Calculated properties

| formula | symmetry | case | theory | remark | result | expt. |
|---|---|---|---|---|---|---|
| Fe2PdPtNi4B4 | Amm2 | - | HSE06 | - | calculated band gap 0.00 eV | - |
| ZnTiO3 | Pnma | on the lattice of ZnZrO3 | r2SCAN | without LO-TO splitting | top zone-centre optical mode 689 1/cm | - |
| La4ZrPb3O4 | I4mm | - | PBEsol | without LO-TO splitting | top zone-centre optical mode 503 1/cm | - |
| SrCO3 | R3m | - | SevenNet-0 (machine-learned potential) | - | cell volume per atom 13.4 Å³ per atom | SrCO3 (Pnma): volume = 12.76 Å³/atom (diffraction) |